YbAl2Ge2 (P-3m1): theory against experiment

Lattice constant a
- calculated, DFT-r2SCAN: 4.178 Å
- expt.: 4.179 Å (293 K, diffraction)
- expt.: 4.179 Å (powder, X-ray diffraction)

Lattice constant c
- calculated, DFT-r2SCAN: 6.878 Å
- expt.: 7.055 Å (293 K, diffraction)
- expt.: 7.069 Å (powder, X-ray diffraction)

Volume
- calculated, DFT-PBEsol: 20.3 Å³/atom
- calculated, r2SCAN+SOC: 20.7 Å³/atom
- calculated, DFT-r2SCAN: 20.8 Å³/atom
- expt.: 21.34 Å³/atom (293 K, diffraction)
- expt.: 21.38 Å³/atom (293 K, diffraction)